Calculated properties

NiAl2 (P-3m1), (10-10) surface, 12.0 Å film | LDA | WF 4.01 eV
orthorhombic NaAlO2(010) surface (Pna21, orthorhombic), film 3.5 angstroms in thickness | GGA-PBE | CBM depth below vacuum 2.72 eV
hexagonal ordered GaSe0.5S0.5 (P63mc, hexagonal), 2D sheet, 3 ML | GLLB-SC | conduction-band effective mass 0.46 mₑ
beta1-NiZn (P4/mmm), (110) surface, 7.5 Å film | GGA-PBEsol | D(E) averaged from about 0.2 eV below to about 0.2 eV above EF 0.479 states/eV per atom
skippenite (Bi2Se2Te), 2D sheet, 3 ML | r²SCAN+D4 | CBM depth below vacuum 4.75 eV
tetragonal Co9S8 (I4/mmm, tetragonal), P incorporated on the S sublattice (5-fold site), 1 out of 16 | LDA | D(E) averaged from about 0.4 eV below to about 0.4 eV above EF 0.413 states/eV per atom
luzonite Al0.25Ga0.75As, neutral Ga antisite on the Al site, 64-atom supercell, referenced to the pure elements | r²SCAN | E_f 0.33 eV
monoclinic InGaAl2Sb3As (Pm, monoclinic) | GGA-PBEsol | density 4.890 g/cm3 | average nearest-neighbor distance 2.586 Å | lattice constant a 7.478 Å | unit-cell parameter b 4.354 Å | lattice parameter c 7.505 Å | lattice angle β of the conventional cell 109.4 degrees
rock-salt MnO (Fm-3m), (001) surface, 6.7 Å film | LDA (remark: not the ground state) | D(E) averaged from about 0.2 eV below to about 0.2 eV above EF 0.291 states/eV per atom | spin polarization near the Fermi level 18.35 % | largest on-site spin moment 4.779 μ_B
trigonal NaLiAl2S4(11-20) surface (P3m1, trigonal), film 5.8 angstroms in thickness | GGA-PBE | CBM depth below vacuum 3.90 eV
cubic Co (Fm-3m, cubic) | GGA-PBEsol | D(E) averaged from about 0.4 eV below to about 0.4 eV above EF 1.134 states/eV per atom | spin polarization near the Fermi level -62.52 % | largest on-site spin moment 1.631 μ_B [observed: Co (cubic close-packed (fcc), nanocrystalline, Fm-3m): ordered moment = 1.8 μB (film, 21.6 nm, for Co, 300 K, SQUID magnetometry)]
trigonal Pb6S5Se(10-10) surface (P-3m1, trigonal), film 3.6 angstroms in thickness | GGA-PBEsol | valence band maximum below the vacuum level 4.55 eV
epsilon-W2C, Ti incorporated on the W sublattice, 5.56% Ti substitution | GGA-PBE | D(E) averaged from about 0.4 eV below to about 0.4 eV above EF 0.511 states/eV per atom
orthorhombic MoW5(010) surface (Cmmm, orthorhombic), film 20.2 angstroms in thickness | GGA-PBE | computed E_gap 0.00 eV
tetragonal ordered Hf0.75Zr0.25O2 (I-42m, tetragonal) | GGA-PBE | lattice constant a 5.087 Å | lattice parameter c 10.48 Å
alpha-PbO2-type SnO2(100) surface, film 9.6 angstroms in thickness | PW91 | valence band maximum below the vacuum level 7.80 eV [observed: SnO2 (P42/mnm): ionisation energy = 8.6 eV]
monoclinic NbAs2 (C2/m, monoclinic) | PET-MAD-S 1.6 (machine-learned potential) | formation energy -0.61 eV/atom
rhombohedral InGaAsSb (R3m, rhombohedral), Hg incorporated on the In sublattice, 1 out of 7 | SevenNet-0 (machine-learned potential) | substitutional energy 0.61 eV
orthorhombic BaPd2SbBi (Pmm2, orthorhombic), neutral Bi self-interstitial, 30-atom supercell, referenced to the pure elements | PET-OMat-S (machine-learned potential) | E_f 2.02 eV
trigonal In2NP(11-20) surface (P3m1, trigonal), film 3.8 angstroms in thickness | GGA-PBEsol | E_surf 0.46 J/m^2
wurtzite InAs(10-10) surface, film 7.5 angstroms in thickness | RPBE | computed E_gap 0.86 eV [observed: InAs (wurtzite, P63mc): band gap = 0.44 eV (nanostructure, 300 K, polarized photocurrent spectroscopy)]
tetragonal BaIr2P2(101) surface (I4/mmm, tetragonal), film 7.5 angstroms in thickness | GGA-PBE | WF 3.88 eV
monoclinic Ga3P2As (Cm, monoclinic) | PBE+D3(BJ) (remark: doubtful: it includes the strain energy of another functional's geometry) | formation energy -0.40 eV/atom
Mg4ZnO5, (100) film, about 13 Å thick ({211} on the underlying cubic axes), with Sn for the outermost Mg | r²SCAN | valence band maximum below the vacuum level 5.41 eV
hexagonal HfZr3Nb2N6 (P-6m2, hexagonal) | rev-vdW-DF2 | D(E) averaged from about 0.4 eV below to about 0.4 eV above EF 0.348 states/eV per atom
monoclinic CSi2O6 (C2, monoclinic), neutral vacant O site (site 3 of 3), 36-atom supercell, referenced to the pure elements | PBE+D3(BJ) (remark: doubtful: it includes the strain energy of another functional's geometry) | E_f 4.40 eV
monoclinic HfZr2TiSi4 (Pm, monoclinic), Mo incorporated on the Zr sublattice (site 1 of 2), 1 out of 8 | r²SCAN | D(E) averaged from about 0.4 eV below to about 0.4 eV above EF 0.352 states/eV per atom
Cr3Si-type Nb3Pt | PET-OMAD-S (machine-learned potential) | polycrystalline shear modulus in the Voigt-Reuss-Hill approximation 75.50 GPa | Young's modulus (Voigt–Reuss–Hill average) 200.9 GPa | elastic tensor component C11 343.0 GPa | elastic tensor component C12 124.8 GPa | elastic tensor component C44 58.78 GPa | Poisson's ratio (Hill) 0.331
monoclinic ordered PbSe0.8Te0.2(100) surface (C2/m, monoclinic), film 6.3 angstroms in thickness | GGA-PBEsol | CBM depth below vacuum 4.14 eV
rock-salt HfN (Fm-3m, cubic) | PET-MAD-S 1.6 (machine-learned potential) | mean atomic volume 11.6 A^3/atom [observed: volume = 11.53 Å³/atom (diffraction)]
hexagonal WN (P63/mmc, hexagonal) | GGA-PBE | D(E) averaged from about 0.2 eV below to about 0.2 eV above EF 0.394 states/eV per atom | mean Fermi velocity ⟨vF⟩ 8.097 10⁵ m/s
MoSSe (P3m1), sheet, 3 layers | r²SCAN+rVV10 (remark: doubtful) | CBM depth below vacuum 3.92 eV